Calculated properties

Ga3PN2 (space group Cmc2_1)
functional: DFT (PBEsol)
remark: without LO-TO splitting
highest zone-center phonon frequency: 608 cm⁻¹

In2Ga3AlN6 (space group P3m1)
functional: MS1
volume: 12.6 Å³ per atom

CrB-type molybdenum monoboride, +3.6% biaxial strain in the (100) plane
functional: vdW-DF3-opt2
lowest optical phonon at the zone centre (negative if imaginary): 177.9 cm⁻¹

InAl3N4 (space group Amm2)
functional: GLLB-SC
computed smallest direct gap: 3.405 eV

Hg2GeTe4 (space group I-42m)
functional: DFT (PBEsol)
hole mass (harmonic mean over directions): 0.095 m_e
shear modulus (Hill average): 11.86 GPa
Young's modulus (Hill average): 30.69 GPa
elastic constant C11: 38.53 GPa
elastic constant C12: 13.47 GPa
experiment: Hg2GeTe4 (I-4): hole mass = 0.21 m_e (polycrystal, 323 K, density-of-states mass from Seebeck and Hall data)

stannite-type copper zinc germanium sulfide, +0.8% uniaxial strain along [001]
functional: hybrid DFT (HSE06)
remark: without LO-TO splitting
highest zone-center phonon frequency: 387 cm⁻¹

Ca3MgC8 (space group Immm)
functional: AM05
mean electronic relative permittivity: 3.800
long-wavelength refractive index (mean over directions): 1.950

L10 VIr (space group P4/mmm), +5.4% shear strain between [110] and [001]
functional: PBEsol+D3(BJ)-ATM
lowest optical phonon at the zone centre (negative if imaginary): 168.1 cm⁻¹

CsScS2 (space group P63/mmc)
functional: MACE-MPA-0+D3(BJ) (machine-learned potential)
lowest optical phonon at the zone centre (negative if imaginary): 52.70 cm⁻¹

HfSi3C4 (space group P-4m2)
functional: AM05
computed band gap: 0.54 eV

Al4TeSeS2Br4 (space group P1)
functional: MACE-MPA-0+D3(BJ) (machine-learned potential)
shear modulus (Hill average): 8.46 GPa
Young's modulus (Hill average): 21.36 GPa
highest zone-centre vibration of the computed cell: 471.6 cm⁻¹
energy of mixing from Al2SeSBr2 and Al2TeSBr2 in the P-1 structure: 5.425 meV/atom
Poisson's ratio (Hill average): 0.262

Zn (zinc) (space group R-3m)
functional: HISS
computed band gap: 0.00 eV
experiment: Zn (P63/mmc): band gap = 0 eV (a metal, no gap)

YSn3Sb4 (space group Pm-3m)
functional: DFT (PBEsol)
remark: doubtful
shear modulus (Hill average): 17.94 GPa
Young's modulus (Hill average): 48.86 GPa
Poisson's ratio (Hill average): 0.361

RhPdCuAl (space group F-43m), +2% biaxial strain in the (111) plane
functional: DFT (PBEsol)
density of states within about 0.2 eV of the Fermi level: 0.282 states/eV per atom
mean Fermi velocity: 6.203 10⁵ m/s
energy relative to the unstrained cell: 12.12 meV/atom
mean in-plane stress, positive in tension: 7.178 GPa

InScO3 (space group R3c)
functional: DFT (LDA)
mean electron effective mass: 0.40 electron masses

Ta3VC4 (space group Pm-3m)
functional: PET-MAD-S 1.6 (machine-learned potential)
shear modulus (Hill average): 152.7 GPa
Young's modulus (Hill average): 381.6 GPa
highest zone-centre vibration of the computed cell: 588.7 cm⁻¹
energy of mixing from TaC and VC in the Fm-3m structure: 12.40 meV/atom
Poisson's ratio (Hill average): 0.250
longitudinal speed of sound in a polycrystal: 6.053 km/s

Zr3VC4 (space group Cmmm)
functional: hybrid DFT (HSE06)
formation energy: -0.79 eV per atom

TaWS2Te2 (space group P3m1)
functional: rVV10
remark: without LO-TO splitting
highest zone-center phonon frequency: 354 cm⁻¹

BaLa2Se3 (space group P-3m1)
functional: DFT (PBEsol)
density of states within about 0.2 eV of the Fermi level: 0.465 states/eV per atom

Rh2AuAl (space group P4/mmm)
functional: DFT (PBEsol)
volume: 14.4 Å³ per atom

Tl2Ag2SeTe (space group P-6m2)
functional: DFT (PBEsol)
lowest optical phonon at the zone centre (negative if imaginary): -30.13 cm⁻¹

AsF4 (space group P1), at 4.5 GPa
functional: DD-r²SCANH+SOC
computed smallest direct gap: 9.038 eV

CsIF6 (cesium hexafluoroiodate(V)) (space group R-3m)
functional: DFT (r2SCAN)
mean electron effective mass: 2.29 electron masses

Zr2GaN (space group R-3m)
functional: r²SCAN+rVV10
volume: 15.9 Å³ per atom